Simulation summary

crystal  space group  method  remark  volume [Å³/atom]  expt.
TaRuRhGe  I-4m2  r2SCAN+D3(BJ)  -  14.5  -
In₂AlPAs₂  P3̄m1  PBEsol  -  20.3  -
CrGaS3  Cmc21  rev-vdW-DF2  -  19.1  -
Cs6BiSbTe6  R3m  r2SCAN  -  49.2  -
PtPdIn  C2/m  PET-OMat-S (machine-learned potential)  -  17.1  -
Hf₃Zr₃GaBi₂  P6̄2m  MACE-MPA-0 (machine-learned potential)  -  22.3  -
V₄AlGa  Cmmm  PET-MAD-S 1.6 (machine-learned potential)  -  13.9  -
CaO (calcium oxide)  P6₃/mmc  LDA  -  15.8  CaO (Fm-3m): volume = 13.92 Å³/atom (298 K, diffraction)
AgCu2Zn3  P4/mmm  r2SCAN+SOC  -  13.5  -
Cs₂NH₅  Cm  LDA  -  17.9  -
Hf₂WGa₃  R3̄m  HISS  -  17.0  -
Zr₃Ir₂PdAl₃  P6̄2m  LDA  -  16.7  -
WMo₄Al  P1̄  EAM (force field)  -  16.0  -
Ti₂NiSi₂  P4/mbm  HSE06  -  13.6  -
Fe4Co4Pt  Imm2  PET-OMat-S (machine-learned potential)  -  11.9  -
Pd₈NiPt₃  P1  r2SCAN  doubtful  14.9  -
Y₅AuSe₄  I4/m  SevenNet-l3i5 (machine-learned potential)  -  25.0  -
Pt₂Co₄NiAl₇  Pm  BEEF-vdW  -  12.7  -
HfZrAl  P6₃/mmc  PBEsol  -  19.6  -
BaLa₂Co  R3̄m  PBEsol  -  34.7  -
Ta₄NbW  P4/mmm  PBEsol  -  17.2  -
Sc₂SbSe  Pnma  r2SCAN  -  23.4  -
Sc₂InAlN₄  P4/mmm  HSE06  -  11.0  -
RuCo₄Si₅  P4/mmm  PET-OMat-S (machine-learned potential)  -  11.2  -